With DFT-PBEsol, we obtain for OsSr2O6 (P-3) an elastic constant C44 of 21.14 GPa, a Poisson's ratio from the Hill-averaged bulk and shear moduli of 0.324, a polycrystalline longitudinal elastic wave velocity v_l of 4.521 km/s, a polycrystalline transverse sound velocity of 2.305 km/s and a θ_D from the mean sound velocity of 332.0 K.
With PET-MAD-S 1.6 (machine-learned potential), we obtain for Sn3HfS6Se2 (R-3m) a VRH shear modulus G of 26.09 GPa, a VRH Young's modulus of 65.20 GPa, an elastic constant C11 of 80.33 GPa, an elastic constant C12 of 26.06 GPa, an elastic constant C13 of 22.12 GPa and an elastic constant C33 of 89.09 GPa.
With DFT-PBEsol, we obtain for Hf4CN2 (I4/mmm) a formation enthalpy of -1.39 eV/atom.
Calculations on MgCdGe4 (P2/m) with r²SCAN+SOC yield a D(E) averaged from about 0.4 eV below to about 0.4 eV above E_F of 0.226 states/eV per atom and an energy of mixing ΔE_mix (reference states: MgGe2 and CdGe2, both in space group R-3m) of 9.814 meV atom⁻¹.
With MACE-MPA-0 (machine-learned potential), we obtain for Hf3Si4C7 (R3m) a formation enthalpy of -0.06 eV/atom.
With DFT (r2SCAN), we obtain for gallium orthoarsenate (C2221) a lattice parameter a of 7.043 Å, a unit-cell parameter b of 7.051 Å, a c of 7.171 Å, a theoretical density of 3.892 g cm⁻³ and a mean nearest-neighbour distance of 1.717 Å. As measured, it has a = 7.059, b = 7.089, c = 7.098 Å (powder X-ray diffraction, on the paper's own axes). As measured, GaAsO4 (hexagonal, P3121) has a density of 4.2 g/cm³ (calculated from X-ray cell).
Calculations on GaSBr (C2/m) with HSE06+BSE yield an E_B of the lowest-lying direct exciton of 0.737 eV, an E_opt (first bright exciton) of 2.838 eV and a refractive index n at 589 nm with electron-hole interaction of 2.185.
Calculations on RuInLiH6 (P312) with DFT (LDA) yield an elastic constant C44 of 2.17 GPa.
With DFT-PBEsol, we obtain for Pb2CaTe3 (Immm) a total (electronic + ionic) dielectric constant of 53.5.
With DFT (r2SCAN), we obtain for CdHg3SeTe3 (R3m) a lowest zone-centre optic mode frequency (negative when imaginary) of 10.04 cm^-1, a κ_l,avg (300 K) of 0.387 W/m-K, a 300 K lattice thermal conductivity (LTC) transverse to the c axis of 0.368 W/m-K, a c-axis lattice thermal conductivity at 300 K of 0.425 W/m-K and an average κ_L at 300 K (isotopically pure) of 0.388 W/m-K.
With hybrid DFT (HSE06), we obtain for MoHfGe4 (C2/m) a lowest zone-centre optic mode frequency (negative when imaginary) of 128.9 cm^-1.
Calculations on CuNi4Hf (F-43m) (keeping the TaNi4Cu lattice) with TM yield a D(E) averaged from about 0.2 eV below to about 0.2 eV above E_F of 0.583 states/eV per atom.